First-principles data

[PW91] RuO2 in P42/mnm, +1% uniaxial strain along [001], other dimensions held: computed bandgap energy = 0.00 eV [lab value: unstrained RuO2 (P42/mnm): band gap = 0 eV (a metal, no gap)]
[PBE] trigonal ScYN2 in P3m1, trigonal: total (electronic + ionic) dielectric constant = 17.1
[PET-OMat-S (machine-learned potential)] monoclinic ScNb3 in P2/m, monoclinic, -2% strain applied along the [100] axis: V/N = 19.1 Å3/atom
[r2SCAN] V5B2Si T2 phase, +1% strain applied along the [110] axis: electronic density of states near the Fermi level (within about 0.4 eV) = 0.403 states/eV per atom, strain energy E_s = 1.457 meV per atom, applied uniaxial stress (σ > 0 for tension) = 4.173 GPa
[PET-OMat-S+D3(BJ) (machine-learned potential)] trigonal ZrSn4S10 in P-3m1, trigonal: shear modulus (VRH average) = 24.17 GPa, Young's modulus (Voigt–Reuss–Hill average) = 60.15 GPa, elastic constant C11 = 135.8 GPa, elastic constant C12 = 35.87 GPa, elastic constant C13 = 13.79 GPa, elastic constant C33 = 35.17 GPa
[optB88-vdW] rhombohedral LiCuH2 in R-3m, rhombohedral, C2/m before relaxation (remark: doubtful: it includes the strain energy of another functional's geometry): energy relative to the P4/mmm phase = -49.77 meV per atom
[LDA] tetragonal TlSe in I4/mcm, tetragonal: shear modulus (VRH average) = 17.20 GPa, Young's modulus (Voigt–Reuss–Hill average) = 44.30 GPa, elastic constant C11 = 51.25 GPa, elastic constant C12 = 18.19 GPa, elastic constant C13 = 25.62 GPa, elastic constant C33 = 83.08 GPa
[HSE06@PBE] MgCdSn2O6 in R3, at 3 GPa: computed bandgap energy = 3.22 eV
[PBEsol] monoclinic LaScAl2O6 in P2_1/c, monoclinic: V/N = 12.2 Å3/atom
[PBE] trigonal Pb3Ge13 in P3m1, trigonal: V/N = 27.3 Å3/atom
[PBE+U] monoclinic Li2CoMn3O8 in C2/m, monoclinic: V/N = 10.1 Å3/atom
[PBE] tetragonal BaSrRuSnO6 in I-4, tetragonal: electronic density of states near the Fermi level (within about 0.2 eV) = 0.396 states/eV per atom, spin polarization near the Fermi level = -98.45 %, maximum local spin moment = 1.068 Bohr magnetons
[PW91] orthorhombic ordered TaSi0.5Ge0.5 in Pmmm, orthorhombic: V/N = 16.6 Å3/atom
[PBE] orthorhombic HfCoSi2 in Immm, orthorhombic: lattice parameter a = 5.123 Å, b-axis lattice constant = 7.687 Å, unit-cell edge length c = 17.04 Å
[rev-vdW-DF2] orthorhombic AlB3N4 in Pmm2, orthorhombic, at 1 gigapascals: m_e* = 0.73 m_0
[PBEsol] orthorhombic In2GaBi3 in C222, orthorhombic: V/N = 28.0 Å3/atom
[SCAN] cubic LuIn3 in Pm-3m, cubic (remark: doubtful: it includes the strain energy of another functional's geometry): formation energy = -0.48 eV/atom
[PW91] Cs4BiTaF12 in P-3m1: V/N = 22.3 Å3/atom
[LAK] orthorhombic CrNiF4 in Cmmm, orthorhombic (remark: not the ground state; doubtful: it includes the strain energy of another functional's geometry): formation energy = -2.56 eV/atom
[SevenNet-0 (machine-learned potential)] monoclinic Ge2OF5 in C2/m, monoclinic: shear modulus (VRH average) = 23.43 GPa, Young's modulus (Voigt–Reuss–Hill average) = 62.65 GPa, polycrystalline Poisson's ratio ν (Hill average) = 0.337, polycrystalline longitudinal sound velocity = 4.665 km/s, isotropic aggregate V_S = 2.312 km/s, θ_D from the mean sound velocity = 336.2 K
[HSE06@PBE] tetragonal SrCaHf2O6 in P4/mmm, tetragonal: computed bandgap energy = 5.52 eV
[LDA] frankdicksonite (BaF2), +0.8% strain applied along the [111] axis: one-third of the trace of the high-frequency dielectric tensor = 2.370 [lab value: unstrained BaF2 (Fm-3m): electronic permittivity = 2.15]
[PBE] rhombohedral ordered InTe0.5S0.5 in R-3m, rhombohedral, at 1.5 gigapascals: electronic density of states near the Fermi level (within about 0.2 eV) = 0.502 states/eV per atom, Fermi velocity averaged over the Fermi surface = 7.050 10⁵ m/s
[HSE06@PBE] cubic CsPbCl3 in Pm-3m, cubic, fixed CsPbBr3 cell: computed direct band gap = 3.357 eV